First-principles data

Within DFT (LDA), magnesium boron nitride (P4/mmm) (biaxially strained by -2% in the (001) plane) is found to have an E_strained − E_unstrained of 8.822 meV atom⁻¹ and a direction-averaged in-plane stress σip (positive for tension) of -6.776 GPa. C4Hf3Mo (I4/mmm) was studied in DFT-r2SCAN, where its elastic stiffness constant C33 equals 554.2 GPa, its elastic stiffness constant C44 equals 181.3 GPa, its polycrystalline Poisson's ratio ν (Hill average) equals 0.200, its polycrystalline longitudinal elastic wave velocity vl equals 6.708 km/s, its shear sound speed (polycrystalline) equals 4.107 km/s and its θD from the mean sound velocity equals 592.0 K. C12H11Cl3CoN6 (P-1) (at a pressure of 1 GPa) was studied in rVV10, where its volume equals 11 Å³/atom. Experimentally, C12H11Cl3CoN6 (P-1) at ambient pressure has a volume of 11.87 Å³/atom (100 K, diffraction). Ca2Cl2Te (P-3m1) was studied in rev-vdW-DF2, where its elastic stiffness constant C33 equals 35.85 GPa, its elastic stiffness constant C44 equals 30.87 GPa, its polycrystalline Poisson's ratio ν (Hill average) equals 0.318, its polycrystalline longitudinal elastic wave velocity vl equals 4.175 km/s, its shear sound speed (polycrystalline) equals 2.155 km/s and its θD from the mean sound velocity equals 237.5 K.